B1 NaBr: theory against experiment

Longitudinal speed of sound
- calculated, PET-MAD-S 1.6 (machine-learned potential): 3.538 km/s
- calculated, DFT (PBE): 3.331 km/s
- calculated, vdW-DF3-opt2: 3.51 km/s
- calculated, OFR2: 3.6 km/s
- calculated, DFT-LDA: 3.595 km/s
- calculated, optB86b-vdW: 3.5 km/s
- calculated, LAK: 3.66 km/s
- calculated, SCAN: 3.57 km/s
- calculated, r²SCAN+D4: 3.57 km/s
- calculated, optB88-vdW: 3.53 km/s
- calculated, r2SCAN meta-GGA: 3.53 km/s
- calculated, DFT (PBEsol): 3.401 km/s
- calculated, revTPSS: 3.35 km/s
- calculated, PET-OMat-S (machine-learned potential): 3.419 km/s
- measured: 3.33 km/s (rock salt, 300 K, Hill average of single-crystal elastic constants, ultrasonic pulse)

Lattice thermal conductivity at 300 K
- calculated, r2SCAN meta-GGA: 3.259 W/(m K)
- calculated, DFT (PBEsol): 2.943 W/(m K)
- calculated, Boltzmann equation in r²SCAN+rVV10: 3.72 W/(m K)
- calculated, Boltzmann equation in PET-MAD, on a structure that the potential relaxed and DFT didn't, by the Boltzmann equation in a learned potential: 2.83 W/(m K)
- calculated, PET-OMAD-S+D3(BJ) (machine-learned potential): 4.493 W/(m K)
- calculated, PET-MAD-S 1.6 (machine-learned potential): 3.087 W/(m K)
- calculated, r²SCAN+rVV10: 3.7 W/(m K)
- measured: 2.8 W/(m K) (thermal conductivity, 300 K)
- measured: 2.5 W/(m K) (thermal conductivity, polycrystal, 273 K, pressed at 8000 atm)
- measured: 2.38 W/(m K) (thermal conductivity, 298 K)

Formation energy
- calculated, WC: -1.672 eV/atom
- calculated, revTPSS: -1.66 eV/atom
- calculated, LAK: -1.807 eV/atom
- calculated, BEEF-vdW: -1.641 eV/atom
- calculated, BLYP: -1.675 eV/atom
- calculated, PET-MAD-S 1.6+D3(BJ) (machine-learned potential): -1.978 eV/atom
- calculated, SCAN: -1.793 eV/atom
- calculated, rev-vdW-DF2: -1.772 eV/atom
- calculated, DFT (PBEsol): -1.675 eV/atom
- calculated, DFT-LDA: -1.802 eV/atom
- calculated, DFT (PBE): -1.66 eV/atom
- calculated, HSE06 hybrid DFT: -1.715 eV/atom
- calculated, PBE0: -1.726 eV/atom
- calculated, PBE+D4: -1.749 eV/atom
- measured: -359.8 kJ/mol, or -1.865 eV/atom (formation enthalpy, B1, 298 K)
- measured: -363.1 kJ/mol, or -1.882 eV/atom (formation enthalpy)

TO phonon
- calculated, vdW-DF3-opt2: 143 cm⁻¹
- calculated, PET-OMAD, harmonic, on a structure that the potential relaxed and DFT didn't: 136 cm⁻¹
- calculated, r²SCAN+D4: 143 cm⁻¹
- calculated, BEEF-vdW: 128 cm⁻¹
- calculated, HSE06 hybrid DFT: 126 cm⁻¹
- calculated, revPBE: 105 cm⁻¹
- calculated, r2SCAN meta-GGA: 139 cm⁻¹
- calculated, PBE0: 128 cm⁻¹
- calculated, r²SCAN-L: 140 cm⁻¹
- calculated, DFT (PBE): 122 cm⁻¹
- calculated, DFT-LDA: 153 cm⁻¹
- calculated, DFT (PBEsol): 136 cm⁻¹
- calculated, PBE+D3: 146 cm⁻¹
- calculated, optB86b-vdW: 142 cm⁻¹
- measured: 134 cm⁻¹ (infrared reflectivity oscillator fit)
- measured: 137 cm⁻¹ (NaCl type, infrared absorption)

Poisson's ratio
- calculated, DFT-LDA: 0.274
- calculated, DFT (PBEsol): 0.263
- calculated, DFT (PBE): 0.257
- calculated, revTPSS: 0.242
- calculated, BLYP: 0.254
- calculated, LAK: 0.236
- calculated, MS2: 0.252
- calculated, rVV10: 0.268
- calculated, vdW-DF2: 0.256
- calculated, PBE0: 0.252
- calculated, r2SCAN meta-GGA: 0.247
- calculated, r²SCAN0: 0.246
- calculated, r²SCAN+D4: 0.248
- calculated, HSE06 hybrid DFT: 0.252
- measured: 0.264 (rock salt, 295 K, Hill average of single-crystal elastic constants, ultrasonic pulse)
- measured: 0.267 (rock salt, 300 K, Hill average of single-crystal constants, ultrasonic pulse)
- measured: 0.26 (cubic, 293 K, polycrystal average from single-crystal data)
- measured: 0.27 (single crystal, 300 K, isotropic average of handbook single-crystal elastic constants)

Static dielectric constant
- calculated, AM05: 7.062
- calculated, r²SCAN0: 6.04
- calculated, HSE06 hybrid DFT: 6.84
- calculated, PBE0: 6.74
- calculated, r²SCAN+D4: 5.89
- calculated, DFT-LDA: 6.012
- calculated, DFT (PBE): 7.18
- calculated, BLYP: 8.41
- calculated, r²SCAN and r²SCAN+rVV10: 5.69
- calculated, B3LYP: 7.55
- calculated, DFT (PBEsol): 6.514
- calculated, r²SCAN+D3: 5.66
- calculated, r2SCAN meta-GGA: 6.06
- calculated, PBEsol+D3(BJ): 5.758
- measured: 6.28
- measured: 5.99 (NaCl structure)